Al2LiNaS4 [No. 20]
functional: optB88-vdW
mean electron effective mass: 0.37 m_e

FeCo [No. 164]
functional: PW91
remark: doubtful
density of states within about 0.4 eV of the Fermi level: 1.395 states/eV per atom
largest spin moment on one atom: 1.328 μB
observed: FeCo (Pm-3m): ordered moment = 2.9 μB (for Fe)

L12 Co3Ti
functional: DFT (r2SCAN)
remark: doubtful
net magnetic moment: 0.7 μB/atom

TaPb2FeO6 [No. 225], at the lattice parameters of ScPb2TaO6
functional: DFT (r2SCAN)
largest spin moment on one atom: 4.153 μB
observed: unstrained TaPb2FeO6 (alloy, R3m): ordered moment = 3.08 μB (for Fe, 10 K, neutron powder diffraction)

Cd3ZnS4 [No. 215], P-43m-ordered
functional: Stillinger-Weber (force field)
volume: 24 Å³/atom

AlGaS3 [No. 8]
functional: DFT (PBEsol)
remark: doubtful
hole mass (harmonic mean over directions): 0.878 m_e

PdCoGeSi [No. 31], at the lattice parameters of CoNiGeSi
functional: DFT (PBEsol)
computed band gap: 0.0 eV

WNbSe4 [No. 12], +1% biaxial strain parallel to (100)
functional: PBE+D3(BJ)
energy relative to the unstrained cell: 2.471 meV/atom
mean in-plane stress, positive in tension: 2.030 GPa

1T'-TaTe2 [C2/m]
functional: rev-vdW-DF2
density of states within about 0.2 eV of the Fermi level: 0.379 states/eV per atom

Pb3P2As4Cl4 [No. 156], at 2 GPa
functional: rSCAN
remark: doubtful
density of states within about 0.4 eV of the Fermi level: 0.152 states/eV per atom

NbHfO4 [No. 115]
functional: DFT (r2SCAN)
remark: doubtful: it includes the strain energy of another functional's geometry
formation energy: -3.2 eV/atom

NbRuN2 [No. 156], at 6 GPa
functional: SCAN
density of states within about 0.2 eV of the Fermi level: 0.371 states/eV per atom
mean Fermi velocity: 5.659 10⁵ m/s

defect chalcopyrite Al2HgSe4, -3% biaxial strain parallel to (110)
functional: HSE06@PBE
computed band gap: 2.2 eV

NaRb5Se3 [No. 189]
functional: PET-MAD-S 1.6 (machine-learned potential)
remark: without LO-TO splitting
highest zone-center phonon frequency: 235 cm-1

Al2Hf4CN [No. 164], (0001) in-plane biaxial strain of +1.5%, no out-of-plane cell relaxation
functional: DFT (PBEsol)
mean distance to the nearest neighbour: 2.427 Å
shortest distance from Al to its first shell of neighbours: 2.966 Å
longest distance from Al to its first shell of neighbours: 3.252 Å

Ge2SbScTe5 [No. 156]
functional: hybrid DFT (HSE06)
computed band gap: 0.6 eV

gallium niobate [No. 65], +0.5% biaxial strain parallel to (001)
functional: PET-OMat-S+D3(BJ) (machine-learned potential)
volume: 11 Å³/atom
observed: unstrained GaNbO4 (C2): volume = 12.59 Å³/atom (diffraction)

CdMg2O3 [No. 12], -0.75% biaxial strain parallel to (100)
functional: PET-OMAD-S (machine-learned potential)
volume: 11 Å³/atom

RbYOTe [Pmm2], -0.75% biaxial strain in the (001) plane
functional: DFT (PBE)
lowest optical phonon at the zone centre (negative if imaginary): 48.81 cm⁻¹

MnMg4O5 [No. 139]
functional: DFT (PBEsol)
density of states within about 0.2 eV of the Fermi level: 0.054 states/eV per atom
spin polarisation near the Fermi level: 11.44 %
largest spin moment on one atom: 4.226 μB

WReSe4 [No. 187]
functional: DFT (LDA)
density of states within about 0.2 eV of the Fermi level: 0.586 states/eV per atom
largest spin moment on one atom: 0.001 μB

HfSi3O8 [No. 156], at the lattice parameters of GeSi3O8
functional: DFT (LDA)
computed band gap: 4.5 eV

Lu2Si2O7 [C2/m], -2.4% uniaxial strain along [100]
functional: DFT (PBEsol)
remark: without LO-TO splitting
highest zone-center phonon frequency: 1124 cm-1

Co6MoW [No. 187], uniaxially strained by +2% along [11-20], zero transverse strain
functional: EAM (force field)
energy relative to the unstrained cell: -41.57 meV/atom
uniaxial stress, positive in tension: -6.532 GPa